Computed values

We ran DFT (PBEsol) on Ga5Sb2AsS3 (space group Pmm2) and found that its V/N is 25.5 Å³/atom. We ran DFT (PBEsol) on HfBe2 (space group P6/mmm) (+2.25% uniaxial strain along [11-20]) and found that its V/N is 13.0 Å³/atom. We ran PET-OMat-S (machine-learned potential) on PdZrSr2O6 (space group P4/mmm) (P4/mmm order with 67% unlike pairs) and found that its V/N is 13.6 Å³/atom. When CCl3F3Si (space group C2/m) (at 2 GPa) is calculated with SevenNet-l3i5+D3(BJ) (machine-learned potential), the V/N is 18.2 Å³/atom. Experiment gives CCl3F3Si (C2/m) at ambient pressure a volume of 21.24 Å³/atom (diffraction). We ran SCAN+rVV10 on Sn3Hf2S6Se4 (space group P3m1) (at 2 GPa) and found that its V/N is 22.6 Å³/atom. When C3H7SbO2 (space group P-1) is calculated with r2SCAN+D3(BJ), the V/N is 11.6 Å³/atom. When ordered Sn1.25Si0.75Pb (space group P3m1) (at 2 GPa) is calculated with r2SCAN meta-GGA, the V/N is 31.7 Å³/atom. When BeZnSe2 (space group Pm) is calculated with DFT (PBEsol) (remark: doubtful: it relaxed to a cell whose proportions differ from the given one's by over 8%), the V/N is 19.6 Å³/atom. When PbSiC2 (space group Pmm2) (at 2 GPa) is calculated with r2SCAN+rVV10, the V/N is 15.1 Å³/atom. We ran PBEsol+D3 on cadmium metagermanate (CdGeO3) (space group R-3c) (at 20 GPa) and found that its V/N is 9.5 Å³/atom. In experiments on CdGeO3 (C2/c) at ambient pressure, the volume is 13.41 Å³/atom (diffraction). We ran rVV10 on PtCo3Se4S4 (space group C2/m) and found that its V/N is 18.0 Å³/atom. We ran PET-OMAD-S (machine-learned potential) on PbCu2S3 (space group Cc) and found that its V/N is 20.5 Å³/atom. When Sn7Ga2O6 (space group C2/m) is calculated with PET-OMat-S (machine-learned potential), the V/N is 18.5 Å³/atom. When Ni2MoTaTi2 (space group P4mm) is calculated with BLYP, the V/N is 15.3 Å³/atom. When CoNi4Cu4In3 (space group P3m1) (at 3 GPa) is calculated with PET-OMat-S (machine-learned potential), the V/N is 13.3 Å³/atom. We ran DFT (PBEsol) on Co7Fe (space group Fm-3m) and found that its V/N is 10.5 Å³/atom.